DFT results

MACE-MPA-0 (machine-learned potential) gives zinc-blende GaAs [F-43m] a cell volume per atom of 24 Å³ per atom. Experimentally, GaAs (F-43m) has a volume of 22.59 Å³/atom (diffraction). SevenNet-0 (machine-learned potential) predicts that Ga2AlAs3 [Imm2, #44] has a cell volume per atom of 24 Å³ per atom. PET-OMAD-S (machine-learned potential) gives LGSe (LiGaSe2) [Cm, #8] a cell volume per atom of 23 Å³ per atom. In the lab, LiGaSe2 (Pna21) shows a volume of 22.98 Å³/atom (diffraction). PBE predicts that C54 titanium disilicide has a cell volume per atom of 14 Å³ per atom. Experimentally, TiSi2 (Fddd) has a volume of 14.14 Å³/atom (diffraction). PBEsol gives Bi2MnFeO6 [R3, #146] a cell volume per atom of 12 Å³ per atom. PET-OMat-S (machine-learned potential) predicts that Ta3CN2 [Amm2] has a cell volume per atom of 12 Å³ per atom. PBE predicts that TaVSi4 [F222] has a cell volume per atom of 14 Å³ per atom. PBEsol predicts that Si5GeC6 [P31m] has a cell volume per atom of 11 Å³ per atom. SevenNet-0 (machine-learned potential) predicts that BaPd2As2 [P4/mmm] has a cell volume per atom of 23 Å³ per atom. rSCAN predicts that ordered GaTe0.25Se0.25S0.5 [Pm, #6] has a cell volume per atom of 26 Å³ per atom. r2SCAN predicts that KCuNb2O6 [R32, #155] has a cell volume per atom of 12 Å³ per atom. rigid-ion Morse (force field) gives Sr2ZrTiO6 [I4/m] a cell volume per atom of 13 Å³ per atom. PBE gives tetragonal magnesium hydride a cell volume per atom of 10 Å³ per atom. Measurements on it find a volume of 10.27 Å³/atom (diffraction). PBEsol gives Fe3Ni [Fm-3m] a cell volume per atom of 11 Å³ per atom. SevenNet-0 (machine-learned potential) gives Ni2GaAl2 [P3m1, #156] a cell volume per atom of 14 Å³ per atom. PBE predicts that Pd4Se [P-421c, #114] has a cell volume per atom of 16 Å³ per atom. PBEsol gives MgSnO2 [P21/m, #11] a cell volume per atom of 16 Å³ per atom. TPSS gives ScGa2AlO6 [R3, #146] a cell volume per atom of 10 Å³ per atom. LDA gives nickel diarsenide (NiAs2) [Fm-3m, #225] a cell volume per atom of 16 Å³ per atom. In the lab, NiAs2 (Pnnm) shows a volume of 16.29 Å³/atom (diffraction). PBE gives W5Mo [Cmmm] a cell volume per atom of 16 Å³ per atom. PBEsol gives NaMnFeAs2 [Cmme, #67] a cell volume per atom of 17 Å³ per atom. rev-vdW-DF2 gives ordered W0.5Mo0.5O3 [Pmc21, #26] a cell volume per atom of 13 Å³ per atom. PBEsol predicts that HfMo2Si6 [C222] has a cell volume per atom of 14 Å³ per atom. PET-OMat-S (machine-learned potential) gives orthorhombic chromium monoboride a cell volume per atom of 8 Å³ per atom. Experiment gives CrB (Cmcm) a volume of 8.55 Å³/atom (diffraction). MACE-MPA-0+D3(BJ) (machine-learned potential) gives HgIn2Te4 [C2] a cell volume per atom of 35 Å³ per atom. In experiments on HgIn2Te4 (I-4), the volume is 33.81 Å³/atom (diffraction). SevenNet-0 (machine-learned potential) predicts that Cs4SnPb3F12 [Im-3m, #229] has a cell volume per atom of 23 Å³ per atom. PET-OMat-S+D3(BJ) (machine-learned potential) gives Sc2InN3 [I4/mmm, #139] a cell volume per atom of 12 Å³ per atom. PBEsol predicts that ordered Mg0.25Zn0.75O [P3m1, #156] has a cell volume per atom of 12 Å³ per atom. PBEsol gives lanthanum scandate (LaScO3) [P3m1, #156] (remark: doubtful) a cell volume per atom of 14 Å³ per atom. Experiment gives LaScO3 (Pnma) a volume of 13.31 Å³/atom (diffraction). PBE gives ordered PbZr0.5Hf0.5O3 [R3m, #160] a cell volume per atom of 15 Å³ per atom. PBEsol predicts that Co2C [Pnnm] has a cell volume per atom of 9 Å³ per atom. Experimentally, it has a volume of 9.38 Å³/atom (diffraction). PET-MAD-S 1.6 (machine-learned potential) predicts that Ge5Si [Imm2, #44] has a cell volume per atom of 22 Å³ per atom.